DFT results

Crystal	Symmetry	System	experiment	Method	Remark	Result
ScPdZn	P-62m	-	-	r²SCAN	-	magnetic moment 0.0 Bohr magnetons per atom
vacancy-ordered double perovskite Rb2PdBr6	Fm-3m	-	-	r2SCAN+rVV10	-	magnetic moment 0.0 Bohr magnetons per atom
Ag2Al2Te3S	C2	-	-	HSE06+D3	-	volume 27 A^3/atom
Nb3Te4	P63/m	(10-10) surface	-	the study of adsorption in HSE06+D4 (starting from r2SCAN's structures)	-	ΔE_H* (HSE06+D4) -1.19 eV
TbCrO3	Pnma	-	-	HSE06	-	ρ 7.86 g/cm3; E_compound − E_competing phases -64 meV atom⁻¹
Ag2TeO3	P21/c	-	-	HSEsol	-	enthalpy of formation -0.6 eV per atom
Nd8AlCr7O24	P-1	(201) surface	-	r2SCAN+U	4f levels left out	VBM depth below vacuum 5.4 eV
La2Zn2O5	Pnma	-	-	r²SCAN	-	ρ 6.49 g/cm3; E_compound − E_competing phases 52 meV atom⁻¹; atomization energy per atom 5.50 eV per atom
Mg16Ag24Ga8F	P2/m	without spin polarization	-	r²SCAN	-	volume 17 A^3/atom
Bi3ScS6	R-3	-	-	r2SCAN+rVV10	-	ρ 5.51 g/cm3; E_compound − E_competing phases 61 meV atom⁻¹; atomization energy per atom 3.84 eV per atom
Ag2O3	Fdd2	-	-	HSE06	-	computed minimum direct energy gap 1.96 eV; computed fundamental gap including spin–orbit effects 1.71 eV
AgMg2GaS4(110) surface	Pmn21	-	-	r²SCAN	-	non-dissociative H2 adsorption energy with the r2SCAN functional -0.16 eV
Sc6Ru7Al16	Fm-3m	(311) surface	-	r2SCAN+rVV10	-	specific surface energy 2.1 J/m2
Zn2GeSe4	I-42m	-	-	HSE06+D3	-	volume 23 A^3/atom
BaMg2	P63/mmc	-	-	revTPSS	-	magnetic moment 0.0 Bohr magnetons per atom
Sm3Co2Ge7	Cmmm	-	-	r²SCAN	-	ρ 7.98 g/cm3; E_compound − E_competing phases 11 meV atom⁻¹; density of states at the Fermi level 0.52 per eV per atom
RbMn4O8(20-1) surface	C2/m	-	-	r²SCAN	-	specific surface energy 0.6 J/m2
NiAs-type PtSn	P63/mmc	-	volume = 19.78 Å³/atom (diffraction)	r2SCAN+rVV10	-	volume 20 A^3/atom
Ca3Ni4Si4N3	I4/mmm	(001) surface, slab: large	-	learned potential, on a structure that it relaxed and DFT didn't	-	hydrogen adsorption energy predicted by a machine-learning interatomic potential on a structure optimised by the potential rather than by DFT 0.03 eV
CsBiHgSe3	Cmcm	hydrogen at an interstitial site	-	the study of a defect (r2SCAN+rVV10, against HSE06's band edges)	-	formation energy of the defect with the Fermi level at mid-gap, under growth conditions that favour it 1.05 eV
HfPd2	I4/mmm	-	-	r²SCAN	-	enthalpy of formation -0.8 eV per atom
Hf3Zn2Ga10Al	P4mm	-	-	r2SCAN+rVV10	-	elongation of the Wulff shape 1; flatness of the Wulff polyhedron 1.23; mean specific surface energy of the Wulff polyhedron 1.11 J/m2; ΔEf (5 nm particle) -0.109 eV per atom; degree of sphericity of the equilibrium crystal habit 0.92; relative area of the {001} form in the equilibrium morphology 18.4 %
YB3O6	C2	-	-	HSE06	-	computed energy gap 6.8 eV
BaZn2O3	Cmc21	-	-	HSE06	-	computed minimum direct energy gap 3.59 eV
chalcopyrite CdSiAs2	-	-	-	HSE06 with spin-orbit coupling where it matters, at 300 K	-	HSE06 hole DOS mass 0.29 mₑ
ZrFe4Al	F-43m	ion: Fe, by: vacancy, directions: 1	-	a learned potential (on structures that it relaxed and DFT didn't)	-	Fe vacancy migration barrier along the lowest-energy path (machine-learning potential) 0.96 eV
Tb4HgS2	Cmcm	-	-	r²SCAN	-	ρ 8.58 g/cm3; E_compound − E_competing phases 3 meV atom⁻¹; density of states at the Fermi level 0.65 per eV per atom
Pd8Ge2As(0001) surface	R-3c	-	-	r²SCAN	-	specific surface energy 1.2 J/m2
Zn8Ti7NbF48	R-3	-	-	r2SCAN0	-	volume 13 A^3/atom
CaTh2As3(010) surface	Immm	-	-	r2SCAN+rVV10	-	work function φ 3.1 eV
Hf3FeSi3(20-1) surface	C2/m	-	-	r²SCAN	-	work function φ 3.5 eV
In3AlP4	P-43m	-	In3AlP4 (alloy, P63mc): band gap = 2.05 eV (nanostructure, 300 K, cathodoluminescence)	HSEsol	-	computed energy gap 2.1 eV